First-principles data

At the SCAN level, PbSiS3 (R3c, #161) ([0001] axis strained uniaxially by +2%) shows a theoretical direct band gap of 1.684 eV.
At the GW (G0W0@PBE) level, Zn3SSe2 (P3m1, #156) ([1-100] axis strained uniaxially by -0.5%) shows a theoretical direct band gap of 2.373 eV.
According to GW (G0W0@PBE), GeSi7 (P-43m) has a theoretical direct band gap of 0.866 eV.
According to B3LYP, Sc2GaAlO6 (P-6m2) (-1.5% uniaxial strain along [1-100]) has a theoretical direct band gap of 5.518 eV.
According to TASK, anti-CdCl2-type Cs2O (R-3m) (+2% biaxial strain in the (0001) plane) has a theoretical direct band gap of 3.911 eV. When unstrained Cs2O (R-3m) is measured, the smallest direct gap is 2.2 eV (powder, 4.2 K, optical absorption).
At the HSE06@PBE level, Pb3Zn2S3Se2 (Cm, #8) shows a theoretical direct band gap of 1.938 eV.
According to HSE06@PBE, monoclinic Ga2O3 ([010] axis strained uniaxially by -1%) has a theoretical direct band gap of 3.710 eV. Experimentally, unstrained Ga2O3 (β, C2/m) has a smallest direct gap of 4.9 eV (ARPES).
At the HSE06@PBE level, layered hexagonal AlN (biaxially strained by -1.5% in the (10-10) plane) shows a theoretical direct band gap of 4.696 eV. Experimentally, AlN (F-43m) has a smallest direct gap of 5.93 eV (film, spectroscopic ellipsometry).
According to HSE06@PBE, paraelectric LiTaO3 has a theoretical direct band gap of 5.251 eV. Measurements on LiTaO3 (R3c) find a smallest direct gap of 4.9 eV (298 K).
At the HSE06@PBE level, InAl3O6 (R3) shows a theoretical direct band gap of 5.251 eV.
At the LDA level, Ag2PbGeS4 (Ama2, #40) shows a theoretical direct band gap of 1.291 eV. Measurements on it find a band gap of 1.68 eV (orthorhombic).
At the HSE06 level, LaTiSbO6 (P312, #149) shows a theoretical direct band gap of 4.607 eV.
According to HSE06, brizziite (NaSbO3) (biaxially strained by +1% in the (0001) plane) has a theoretical direct band gap of 4.500 eV. In experiments on unstrained NaSbO3 (ilmenite, R-3), the band gap is 3.6 eV.
According to LDA, Be3Zn3S4Se2 (Cm) (+1% uniaxial strain along [001]) has a theoretical direct band gap of 2.569 eV.
At the r2SCAN level, ScBO3 (R-3c) (on the lattice of AlBO3) shows a theoretical direct band gap of 5.608 eV.
At the HSE03 level, InTaCl8 (P2, #3) (at the lattice parameters of LuTaCl8) shows a theoretical direct band gap of 3.232 eV.